[PET-OMat-S+D3(BJ) (machine-learned potential)] Sb2O3 (space group P31c, No. 159) (remark: without LO-TO splitting): highest optical phonon frequency at Γ = 587 1/cm [measured: Sb2O3 (Pccn): highest zone-centre phonon = 683.3 cm⁻¹ (powder, Raman)]
[r²SCAN] Rh2PtGa (space group P4/mmm, No. 123), on the lattice of Rh2PtSn (remark: without LO-TO splitting): highest optical phonon frequency at Γ = 172 1/cm
[HISS] In3GaSe3S (space group Cm), +0.5% uniaxial strain along [001]: computed lowest direct bandgap = 1.677 eV
[optB88-vdW] ordered Zr0.5Ti0.5Te2 (space group P2/m, No. 10), -1% uniaxial strain along [001] (remark: doubtful): DOS within ~0.2 eV of EF = 0.375 states/eV per atom
[PBEsol+D3(BJ)] KAuS2 (space group P4/mbm, No. 127): average high-frequency dielectric constant = 6.534, zero-frequency electronic refractive index (directional average) = 2.556
[r²SCAN] Al5P3Sb2 (space group R3m), -3% biaxial strain in the (10-10) plane: strain perpendicular to the (10-10) plane = 2.049 %
[PET-MAD-S 1.6+D3(BJ) (machine-learned potential)] Cd4SSe2Te (space group I-42m): formation energy = -0.71 eV atom⁻¹
[PBEsol] SrIn2H2 (space group P-3m1, No. 164): stiffness matrix element C33 = 47.28 GPa, stiffness matrix element C44 = 29.44 GPa, Poisson's ratio (Voigt–Reuss–Hill average) = 0.207, polycrystalline P-wave velocity = 3.741 km/s, transverse wave speed cT in a polycrystalline solid = 2.274 km/s, θD from elastic constants = 281.5 K
[vdW-DF2] CdInAsS (space group R3m), on the lattice of CdInPS: computed band-gap energy = 0.00 eV
[MVS] Co5Pd (space group P-3m1), at 5 GPa: net spin moment = 1.60 μB per atom
[HSE06] NiSbTe (space group Pmn21, No. 31): cell volume per atom = 21.6 Å³ per atom
[LDA] Cs3HF2 (space group P-3m1, No. 164) (remark: without LO-TO splitting): highest optical phonon frequency at Γ = 724 1/cm
[LAK] Cs4H2ClBr (space group P2/m, No. 10), at 6 GPa: computed band-gap energy = 3.27 eV
[HSE06] PtAg3 (space group Pm-3m, No. 221), +1% uniaxial strain along [001] (remark: without LO-TO splitting): highest optical phonon frequency at Γ = 173 1/cm
[PBEsol] AgF (space group P63/mmc), -1.2% biaxial strain in the (0001) plane (remark: without LO-TO splitting): highest optical phonon frequency at Γ = 334 1/cm
[LDA] CsCo2P2 (space group I4/mmm, No. 139) (remark: doubtful: it includes the strain energy of another functional's geometry): formation energy = -0.70 eV atom⁻¹